Calculated properties

| Crystal | Space group | System | expt. | Method | Remark | top zone-centre optical mode [cm^-1] |
|---|---|---|---|---|---|---|
| F₅In₄Li | I4/m, #87 | - | - | r2SCAN | without LO-TO splitting | 367 |
| MnPt₂ | Immm, #71 | - | - | r2SCAN | not the ground state; without LO-TO splitting | 211 |
| BY | R-3m, #166 | - | - | r2SCAN | without LO-TO splitting | 642 |
| In₂O₃S₃Si₂ | P1, #1 | +1% uniaxial strain along [001] | - | PET-MAD-S 1.6 (machine-learned potential) | without LO-TO splitting | 839 |
| MnFeSn2 | Fm-3m | - | - | HSE12s | without LO-TO splitting | 134 |
| BIn₃P₄ | R3m, #160 | - | - | PBEsol | without LO-TO splitting | 712 |
| wurtzite magnesium selenide | - | +2.4% biaxial strain in the (10-10) plane | - | PBEsol | without LO-TO splitting | 285 |
| CdF₆Si | R-3, #148 | +2% biaxial strain in the (10-10) plane, other dimensions held | - | HSE06 | without LO-TO splitting | 706 |
| F₇K₃Zn₂ | I4/mmm, #139 | - | - | r²SCAN+D3(BJ)-ATM | without LO-TO splitting | 444 |
| KNbO3 | P4mm | - | KNbO3 (orthorhombic perovskite, Amm2): highest zone-centre phonon 600 cm⁻¹ (ceramic, 300 K, Raman) | r2SCAN | without LO-TO splitting | 618 |
| β-silver tetraiodocadmate | I-42m, #121 | -1.2% biaxial strain in the (100) plane | - | vdW-DF-cx | without LO-TO splitting | 153 |
| AlBCr₂ | P6₃/mmc, #194 | +0.8% uniaxial strain along [11-20] | - | SevenNet-0 (machine-learned potential) | without LO-TO splitting | 879 |
| TaV2SiC4 | P3m1 | -1% biaxial strain in the (10-10) plane | - | r2SCAN | without LO-TO splitting | 762 |
| MgPdGa | P-6m2 | - | - | PBEsol | without LO-TO splitting | 242 |
| ordered Sn₀.₁₂₅Ge₀.₁₂₅Si₀.₇₅ | P-42m, #111 | -2.4% biaxial strain in the (001) plane | - | GFN1-xTB (tight binding) | without LO-TO splitting | 462 |
| Ir₂Mo | Cmcm, #63 | - | - | r2SCAN | without LO-TO splitting | 242 |
| NbSnZr | I4/mmm, #139 | - | - | r2SCAN | without LO-TO splitting | 239 |
| AlCuIn₄Se₈ | P-42m, #111 | - | - | HSE06 | without LO-TO splitting | 367 |
| Al₃Hf₂W | R-3m, #166 | - | - | SevenNet-l3i5 (machine-learned potential) | without LO-TO splitting | 502 |
| rock salt indium mononitride | - | +3% uniaxial strain along [110] | InN (F-43m): highest zone-centre phonon 457 cm⁻¹ (film, Raman scattering) | SevenNet-l3i5 (machine-learned potential) | without LO-TO splitting | 313 |
| MgO₆Pd₃ | Cmmm, #65 | - | - | r2SCAN | without LO-TO splitting | 729 |
| CuSr | R-3m, #166 | - | - | HSE06 | without LO-TO splitting | 161 |
| CuSiP2 | I-42d | - | - | HSE06 | without LO-TO splitting | 477 |
| Al₂N₃Sc | P3m1, #156 | at 4 GPa | - | PBEsol | without LO-TO splitting | 785 |
| WC-type zirconium monotelluride | - | - | - | GAM | without LO-TO splitting | 204 |
| MgPtRhSc | F-43m, #216 | - | - | PBEsol | without LO-TO splitting | 304 |
| Nb2TiSiC4 | P3m1 | +2.4% uniaxial strain along [11-20] | - | SevenNet-l3i5 (machine-learned potential) | without LO-TO splitting | 774 |
| Br₆In₂LaNa | R3, #146 | - | - | r2SCAN | without LO-TO splitting | 159 |
| Ni₃RuY₄ | P4/mmm, #123 | - | - | PBEsol | without LO-TO splitting | 212 |
| ordered Ga₀.₄Al₀.₆Sb | Imm2, #44 | - | - | PBEsol | without LO-TO splitting | 317 |
| SeSiTh | I4/mmm, #139 | +1.5% shear strain between [110] and [001] | - | PBEsol | without LO-TO splitting | 306 |
| scandium orthoaluminate | R-3, #148 | - | - | PET-OMat-S (machine-learned potential) | without LO-TO splitting | 680 |